## PbSnSeTe (space group R3m)
HSE06@PBE results
theoretical band-gap energy: 0.16 eV

## zinc-blende silicon carbide, (110) surface, 7.7 Å film, hydrogen-capped
DFT-PBE results
theoretical band-gap energy: 2.07 eV
observed: bulk SiC (β (cubic, diamond-type), F-43m): band gap = 2.2 eV

## scandia (space group C2/m), (100) surface, 5.6 Å film
DFT-PBEsol results
theoretical band-gap energy: 3.81 eV
observed: bulk Sc2O3 (cubic, Ia-3): band gap = 6.0 eV

## CuPt-ordered Ga0.5Al0.5As (space group R3m)
PBE+D3 results
theoretical band-gap energy: 0.84 eV

## WTeMo2O12 (space group P4)
DFT-HSE06 results
theoretical band-gap energy: 1.79 eV

## Mg2AsI (space group P3m1), (11-20) surface, 4.1 Å film
DFT (LDA) results
theoretical band-gap energy: 1.20 eV

## TiSi4C5 (space group Imm2)
revPBE results
theoretical band-gap energy: 1.28 eV

## ordered BiBr1.5Cl1.5, ultrathin sheet
HSE06@PBE results
theoretical band-gap energy: 4.01 eV

## beta-gallium(III) oxide, (100) surface, 6.0 Å film
DFT-PBEsol results
theoretical band-gap energy: 2.28 eV
observed: bulk Ga2O3 (β, C2/m): optical gap = 4.7 eV (single crystal, (100) face, UV transmission)

## wurtzite zinc sulphide, (10-10) surface, 9.8 Å film
HSE06@PBE results
theoretical band-gap energy: 3.52 eV
observed: bulk ZnS (2H, P63mc): band gap = 3.91 eV (2 K, gap at Gamma)

## ZrTi5N6 (space group C2/m), (100) surface, 19.2 Å film
DFT (LDA) results
theoretical band-gap energy: 0.00 eV

## copper(II) selenide (space group P63/mmc), (10-10) surface, 13.4 Å film
DFT-PBE results
theoretical band-gap energy: 0.00 eV

## MgGeN2 (space group P3m1), (11-20) surface, 8.0 Å film
PBEsol+D3 results
theoretical band-gap energy: 0.73 eV
observed: MgGeN2 (Pna21): band gap = 4.28 eV (film, optical transmittance)

## SrHfZn4Sb4 (space group P2/m)
DFT-PBEsol results
theoretical band-gap energy: 0.00 eV

## CuPt-ordered Ga2AsSb (space group R3m), (11-20) surface, 6.2 Å film
DFT-PBE results
remark: doubtful: so small a gap may close between the k-points
theoretical band-gap energy: 0.02 eV
observed: bulk GaAs0.5Sb0.5 (alloy, F-43m): band gap = 0.81 eV

## NiAl4 (space group I4/m), (110) surface, 17.3 Å film
DFT-PBE results
theoretical band-gap energy: 0.00 eV

## Ti4S2Te5Se, ultrathin sheet
DFT-PBEsol results
theoretical band-gap energy: 0.00 eV

## AlP, sheet
DFT-PBE results
theoretical band-gap energy: 2.36 eV

## Sr2H3NO6 (space group P-62m)
PBE+D3(BJ) results
theoretical band-gap energy: 2.86 eV

## ZnInAlO4 (space group Imma)
DFT-HSE06 results
theoretical band-gap energy: 3.87 eV

## Pt2TeSSe2, sheet
GLLB-SC results
theoretical band-gap energy: 1.49 eV

## ordered Cd0.5Zn0.5O (space group R3m), (11-20) surface, 6.9 Å film
PBEsol+D3 results
theoretical band-gap energy: 1.03 eV

## lanthanum lutetium oxide (space group P21/m), (010) surface, 7.5 Å film
HSE06@PBE results
theoretical band-gap energy: 4.54 eV
observed: bulk LaLuO3 (perovskite, Pnma): optical gap = 5.6 eV

## t-zirconium dioxide, (100) surface, 3.6 Å film
HSE06@PBE results
theoretical band-gap energy: 5.41 eV
observed: bulk ZrO2 (tetragonal, P42/nmc): band gap = 5.8 eV